DFT results

Formula & Space group & Theory & Remark & Result & lab value \\
\hline
tetragonal zircon BiVO4 & I41/amd & r2SCAN meta-GGA & - & crystal density 6.26 g/cm³; formation energy ΔE$_{cp}$ relative to the most competing phases -64 meV per atom; cohesive energy 5.17 eV atom⁻¹ & density 6.25 g/cm³ (dreyerite, X-ray) \\
BaZn$_2$Sn$_2$ & P4/nmm & r2SCAN meta-GGA & - & total magnetic moment per atom 0.0 Bohr magnetons per atom & - \\
PtAu & R$\bar{3}$m & GGA-PBEsol & - & ρ(300 K) for 8 nm × 8 nm wire 15.0 μΩ-cm & - \\
KNaSe & Pnma & r2SCAN+rVV10 & - & atomic volume 27 Å3/atom & volume 28.00 Å³/atom (diffraction) \\
CaLa$_2$SnO$_6$ & R$\bar{3}$ & r2SCAN meta-GGA & - & calculated E$_{gap}$ 4.8 eV & - \\
Au$_3$TaTe$_4$ & P$\bar{4}$3m & r2SCAN meta-GGA & - & atomic volume 31 Å3/atom & - \\
Ba$_2$SeCl$_2$ & P$\bar{4}$m2 & r2SCAN+rVV10 & without LO-TO splitting & highest Γ-point phonon frequency 181 cm^-1 & - \\
AlSi3As & Cc & HSE06 hybrid DFT & - & total magnetic moment per atom 0.0 Bohr magnetons per atom & - \\
Ti$_2$IrB$_2$ & Cmmm & r2SCAN meta-GGA & - & atomic volume 11 Å3/atom & - \\
RbReO4 & I-4 & r2SCAN meta-GGA & - & calculated lowest direct bandgap 4.87 eV & - \\
MoOsB$_4$ & P$\bar{6}$m2 & r2SCAN meta-GGA & - & crystal density 9.90 g/cm³; cohesive energy 6.73 eV atom⁻¹; total DOS at the Fermi energy 0.28 per eV per atom & - \\
AgZn$_2$InS$_4$ & Pmn2$_1$ & r2SCAN meta-GGA & - & heat of formation -0.8 eV atom⁻¹ & - \\
Cr$_3$GaN & P$\bar{4}$m2 & r2SCAN meta-GGA & - & total magnetic moment per atom 0.0 Bohr magnetons per atom & - \\
Rb$_2$SrHfO$_4$ & Pc & r2SCAN meta-GGA & - & heat of formation -2.7 eV atom⁻¹ & - \\
BaZnBe$_2$O$_4$ & P$\bar{6}$2c & r2SCAN meta-GGA & - & maximum eigenvalue of the hole effective-mass tensor 1.78 m_e; separation ΔE between the top valence band and the next lower band at the hole band edge 0.00 eV; smallest splitting between the lowest and next conduction bands near the conduction band minimum 0.25 eV; minimum splitting between the top two valence bands near the VBM 0.00 eV & - \\
Cs$_4$WO$_5$ & C2 & r2SCAN meta-GGA & - & crystal density 5.58 g/cm³; formation energy ΔE$_{cp}$ relative to the most competing phases 12 meV per atom; cohesive energy 4.56 eV atom⁻¹ & - \\